Measurements on unstrained MgO (Fm-3m) find a volume of 9.31 Å³/atom (296 K, diffraction). LDA predicts that MgO (Fm-3m) (-1.5% uniaxial strain along [111]) has a cell volume per atom of 9 A^3/atom.
Measurements on CaCN2 (R-3m) find a volume of 14.54 Å³/atom (diffraction). optB88-vdW gives calcium carbodiimide (R-3m) a cell volume per atom of 15 A^3/atom.
LDA predicts that beta-indium(II) selenide has a cell volume per atom of 28 A^3/atom.
Experiment gives Mo4AlS8 (F-43m) a volume of 17.65 Å³/atom (diffraction). PBEsol gives Mo4AlS8 (F-43m) a cell volume per atom of 17 A^3/atom.
PET-OMat-S (machine-learned potential) gives Ti2WNiSi4 (Pm) (-2.4% biaxial strain in the (001) plane) a cell volume per atom of 14 A^3/atom.
PET-MAD-S 1.6 (machine-learned potential) predicts that HfNb5N6 (P-6m2) has a cell volume per atom of 11 A^3/atom.
PBEsol gives GaVC2 (P3m1) (+2.4% biaxial strain in the (0001) plane) a cell volume per atom of 12 A^3/atom.
PET-MAD-S 1.6 (machine-learned potential) gives Mg6S5Se (P3m1) a cell volume per atom of 23 A^3/atom.
Experiment gives unstrained SiO2 (P6222) a volume of 13.23 Å³/atom (diffraction). BKS (force field) gives beta-quartz silicon dioxide (biaxial ε_∥ = +3%, (0001) plane) a cell volume per atom of 14 A^3/atom.
TPSS gives CaPbTe2 (P4/mmm) a cell volume per atom of 34 A^3/atom.
PET-OMat-S+D3(BJ) (machine-learned potential) predicts that BiSbSe3 (Pnma) (-2% uniaxial strain along [010]) has a cell volume per atom of 27 A^3/atom.
PET-MAD-S 1.6 (machine-learned potential) gives ZrWSi4 (C2/m) a cell volume per atom of 15 A^3/atom.
LDA predicts that K2PbF6 (Fm-3m) has a cell volume per atom of 16 A^3/atom.
Measurements on unstrained Li2CaGeO4 (I-42m) find a volume of 10.89 Å³/atom (diffraction). PBE gives lithium calcium germanate (I-42m) (biaxial ε_∥ = -1.5%, (001) plane) a cell volume per atom of 11 A^3/atom.
CHGNet 0.3.0+D3(BJ) (machine-learned potential) gives CaAl2SnO6 (R32) (at 10 GPa) a cell volume per atom of 10 A^3/atom.
PBE gives TaNb2C3 (Immm) a cell volume per atom of 11 A^3/atom.
PBE predicts that Si4Ge3C (P-43m) has a cell volume per atom of 19 A^3/atom.
PBE gives Ta2TiVC4 (C2/m) (under uniaxial strain of +2.4% in the [010] direction) a cell volume per atom of 11 A^3/atom.
PET-OMAD-S (machine-learned potential) gives ordered Ge0.0625Si0.9375 (Amm2) (biaxial ε_∥ = -1.6%, (010) plane) a cell volume per atom of 20 A^3/atom.
PET-MAD-S 1.6 (machine-learned potential) gives WRu3O8 (Pmmm) (+1% biaxial strain in the (001) plane) a cell volume per atom of 11 A^3/atom.
LDA predicts that ordered VS0.5Se1.5 (P3m1) (biaxial ε_∥ = +1%, (0001) plane) has a cell volume per atom of 18 A^3/atom.
Experiment gives unstrained Ti (P63/mmc) a volume of 17.66 Å³/atom (diffraction). GFN1-xTB (tight binding) gives titanium (P6/mmm) (under uniaxial strain of +1% in the [11-20] direction) a cell volume per atom of 18 A^3/atom.
PBEsol gives titanium aluminium carbide 312 (P6_3/mmc) a cell volume per atom of 12 A^3/atom.
PBEsol gives ZnInGe (F-43m) a cell volume per atom of 22 A^3/atom.